Zr3TaMn8 [R3m, No. 160], ferromagnetic order / SOGGA / density of states N(E) averaged over approximately EF ± 0.4 eV: 1.265 states/eV per atom / spin polarization P close to the Fermi level: 20.58 % / largest single-site spin moment (m_max): 0.863 Bohr magnetons
Tl4Ga4Se7Te [P3m1, No. 156] / HSE06+D3(BJ) / calculated band gap: 0.3 eV
La2LuAlO6 [I4/m, No. 87] / r2SCAN meta-GGA / formation energy per atom: -3.7 eV atom⁻¹
CH3F [P21/c, No. 14] / HSE12s / calculated Eg^dir: 9.422 eV
MgZn4Se4Te [Imm2, No. 44], (001) plane strained biaxially by -1.2% / HSE06 hybrid DFT / calculated Eg^dir: 2.203 eV
Ne [Fm-3m] / r²SCAN+D3(BJ) / calculated Eg^dir: 13.25 eV [experiment: Ne (Fm-3m): band gap 21.58 eV (at an unstated temperature, by optical transmission, on a film)]
TaW7 [C2/m, No. 12], +0.8% [100] uniaxial strain / HSE06 hybrid DFT / calculated band gap: 0.0 eV
FeNb2O6 [P42/mnm, No. 136] / CHGNet 0.3.0 (machine-learned potential) / V/N: 12 Å3/atom [experiment: FeNb2O6 (Pbcn): volume 11.43 Å³/atom (diffraction)]
TlSe-type InGaTe2 [I4/mcm], +1% uniaxial strain along [100] / DFT (PBEsol) / elastic strain energy: 0.293 meV atom⁻¹ / longitudinal stress in uniaxial tension (+) or compression (−): 0.364 GPa
CaZn3O4 [Cm], P1 order with 46% unlike pairs / DFT (PBEsol) / V/N: 13 Å3/atom
Ta3Nb3W4Mo4 [Amm2, No. 38], Amm2 configuration, 33% heteroatomic pairs / DFT (PBEsol) / V/N: 16 Å3/atom
W3MoO12 [I4mm], +1% biaxial strain in the (110) plane / GW (G0W0 from r²SCAN) / calculated band gap: 1.1 eV
CaMg2Pt [Cmcm] / SevenNet-l3i5 (machine-learned potential) (remark: without LO-TO splitting) / highest phonon wavenumber at q = 0 (without LO–TO splitting): 237 cm-1
PuPd2Si2 [I4/mmm, No. 139], (110)-plane biaxial strain: +2.4%, cell clamped out of plane / DFT (PBEsol) / density of states N(E) averaged over approximately EF ± 0.4 eV: 1.745 states/eV per atom / average in-plane stress (σxx + σyy)/2 (tensile > 0): 7.000 GPa
2H-WSe2 [P63/mmc], +2.25% shear strain between [11-20] and [1-100] / HSE06 hybrid DFT / calculated Eg^dir: 1.928 eV [experiment: unstrained WSe2 (2H, P63/mmc): smallest direct gap 1.78 eV (single crystal, 117 K, A exciton series limit, n = 2 to 5, thickness above 200 nm, exciton absorption series)]
NiAlGe [F-43m, No. 216] / DFT-LDA / formation energy per atom: -0.5 eV atom⁻¹